Compound; Space group; System; measured; Theory; Remark; Atomic volume [Å3/atom]
Bi6Ag3Pt2Ni; R-3, no. 148; -; -; AM05; -; 23.3
Ca2MgSe3; Immm; -; -; PET-OMat-S (machine-learned potential); -; 24.7
ZnIn2Cl4; C2/m; -; -; optPBE-vdW; -; 27.3
PS; C2/c, no. 15; under an applied pressure of 1 GPa; PS (C2/c) at ambient pressure: volume 23.57 Å³/atom (diffraction); PET-MAD-S 1.6+D3(BJ) (machine-learned potential); doubtful: it relaxed to a cell whose proportions differ from the given one's by over 8%; 21.9